Task: estimate the MACE-MPA-0 (machine-learned potential) result for cubic Na2O (Fm-3m, #225).
Answer: mean atomic volume 14.6 Å³ per atom
Measurements on it find a volume of 14.25 Å³/atom (diffraction).

Q: What does DFT (r2SCAN) give for the (10-10) surface of hexagonal SnGe (P63/mmc, #194) (film thickness 10.7 Å)?
A: The electron work function is 4.54 eV.

Task: estimate the PET-MAD-S 1.6+D3(BJ) (machine-learned potential) result for rhombohedral AlVC2 (R3m, #160).
Answer: bulk modulus K 174 GPa

Q: What does PBE+D3(BJ) give for the (110) surface of GaAs (film thickness 16.1 Å)?
A: The electron affinity is 4.01 eV.
In experiments on it, the electron affinity is 4.07 eV (single crystal, (110) face, photoelectric threshold minus gap).

Task: estimate the DFT-PBEsol result for a neutral Rh vacancy in RhPt (R-3m) (32-atom cell).
Answer: average DOS within approximately ±0.4 eV of the Fermi level 1.553 states/eV per atom

Q: What does DFT-PBEsol give for a Br dopant on a Cl site in a sheet of ZrNCl (1/8 substitution) (remark: doubtful)?
A: The electron affinity is 4.68 eV.

Q: What does DFT (LDA) give for rhombohedral InAlN2 (R3m, #160) (remark: doubtful: it includes the strain energy of another functional's geometry)?
A: The enthalpy of formation is -1.00 eV atom⁻¹.

Task: estimate the DFT-PBEsol result for the (001) surface of cubic SnO2 (Pa-3, #205) (film thickness 7.8 Å).
Answer: ionisation energy 7.29 eV
Measurements on SnO2 (P42/mnm) find an ionisation energy of 7.9 eV.

Task: estimate the PBE+D3(BJ) result for rhombohedral HfZrTiSe6 (R3, #146).
Answer: mean atomic volume 23.0 Å³ per atom

Q: What does DFT-PBE give for monoclinic Co2Ni2GeSi3 (Pm, #6)?
A: The theoretical band gap is 0.00 eV.

Q: What does PBE+D3(BJ) give for a Bi dopant on a Sn site (site 2 of 2) in triclinic HfTiSn2S8 (P1, #1) (1/4 substitution)?
A: The unit-cell edge length a is 3.605 angstrom, the lattice parameter b is 6.349 angstrom, the lattice parameter c is 12.04 angstrom, the average of the 6 shortest interatomic distances from the doping site is 2.681 angstrom and the per-atom volume change ΔV/V_0 is 1.669 %.

Q: What does DFT (r2SCAN) give for rhombohedral Al3GaSbAs3 (R3m, #160)?
A: The polycrystalline longitudinal sound velocity is 5.420 km/s, the transverse acoustic velocity v_T in polycrystalline form is 3.132 km/s and the θ_D from elastic constants is 356.9 K.